First-principles data

Formula & Space group & expt. & Theory & Volume [Å³ per atom] \\
\hline
lithium magnesium germanate & No. 31 & - & r2SCAN meta-GGA & 10.8 \\
LuSeF & P4/nmm & - & r2SCAN meta-GGA & 16.8 \\
Na2MgIn4 & No. 139 & - & r2SCAN meta-GGA & 25.0 \\
NaPb2SbS4 & No. 8 & - & r2SCAN+rVV10 & 25.8 \\
AlPaTiO6 & P312 & - & r2SCAN meta-GGA & 11.3 \\
K3SrGa & No. 164 & - & r2SCAN meta-GGA & 56.1 \\
Cs4Rb2(O2)3 & Immm & - & r2SCAN meta-GGA & 25.0 \\
ScPd3Ag & Cmmm & - & r2SCAN meta-GGA & 16.0 \\
CsSe & No. 176 & - & r2SCAN meta-GGA & 42.6 \\
Zr2Se3 & No. 71 & - & r2SCAN+D4 & 22.9 \\
Ti2SiH & No. 140 & - & r2SCAN meta-GGA & 12.0 \\
cesium metaarsenite & No. 12 & - & r2SCAN+rVV10 & 24.6 \\
MoMnRh2 & No. 51 & - & r2SCAN meta-GGA & 14.2 \\
rubidium triborate & No. 5 & RbB3O5 (P212121): volume 12.75 Å³/atom (diffraction) & r2SCAN meta-GGA & 11.8 \\
La17Sc15O48 & P-1 & - & r2SCAN meta-GGA & 13.6 \\
ThReBN & No. 129 & - & r2SCAN meta-GGA & 14.0 \\
BaMo2N4 & No. 182 & - & r2SCAN meta-GGA & 17.9 \\
K3BiOSe3 & No. 160 & - & r2SCAN meta-GGA & 30.1 \\
CsCuSe & No. 63 & - & r2SCAN meta-GGA & 34.7 \\
silver nitrite & No. 44 & volume 14.10 Å³/atom (diffraction) & r2SCAN+rVV10 & 12.8 \\
calcium hexafluorosilicate & No. 148 & - & r2SCAN meta-GGA & 13.6 \\
NaGeNS & No. 31 & - & r2SCAN+rVV10 & 16.3 \\
Ba2TaN3 & No. 15 & - & r2SCAN+rVV10 & 19.9 \\
K2Al2As2O7 & No. 166 & - & r2SCAN+rVV10 & 16.4 \\